DFT results

| Crystal | Symmetry | Case | Method | Result | measured |
|---|---|---|---|---|---|
| tetragonal SrIr₂As₂ | #139 | - | PBEsol, harmonic | minimum PBEsol ω_opt at Γ (< 0 if imaginary) 89 cm-1; highest Γ-point phonon frequency without LO-TO splitting (PBEsol) 263 cm-1; lowest phonon frequency at cell-doubling q-points (PBEsol, negative if imaginary) -19 cm-1; largest imaginary phonon frequency from PBEsol (shown as negative, 0 if none) -19 cm-1; highest phonon frequency calculated with PBEsol 263 cm-1 | - |
| xenotime erbium(III) phosphate | - | - | PBEsol, harmonic | minimum PBEsol ω_opt at Γ (< 0 if imaginary) 114 cm-1; highest Γ-point phonon frequency without LO-TO splitting (PBEsol) 1045 cm-1; lowest phonon frequency at cell-doubling q-points (PBEsol, negative if imaginary) 60 cm-1; largest imaginary phonon frequency from PBEsol (shown as negative, 0 if none) 0 cm-1; highest phonon frequency calculated with PBEsol 1167 cm-1; ⟨ωph⟩ from PBEsol 469 cm-1 | highest zone-centre phonon = 1060 cm⁻¹ (single crystal, 295 K, polarised Raman scattering) |
| CuCoMn2O6 | P1 | - | PBEsol, harmonic | minimum PBEsol ω_opt at Γ (< 0 if imaginary) 139 cm-1; highest Γ-point phonon frequency without LO-TO splitting (PBEsol) 617 cm-1; lowest phonon frequency at cell-doubling q-points (PBEsol, negative if imaginary) 75 cm-1; largest imaginary phonon frequency from PBEsol (shown as negative, 0 if none) 0 cm-1; highest phonon frequency calculated with PBEsol 620 cm-1; ⟨ωph⟩ from PBEsol 362 cm-1 | - |
| hexagonal Ta₆BeSn₂ | #189 | element: Sn | PBEsol, harmonic | minimum PBEsol ω_opt at Γ (< 0 if imaginary) 87 cm-1; highest Γ-point phonon frequency without LO-TO splitting (PBEsol) 644 cm-1; lowest phonon frequency at cell-doubling q-points (PBEsol, negative if imaginary) 47 cm-1; largest imaginary phonon frequency from PBEsol (shown as negative, 0 if none) 0 cm-1; highest phonon frequency calculated with PBEsol 664 cm-1; ⟨ωph⟩ from PBEsol 187 cm-1 | - |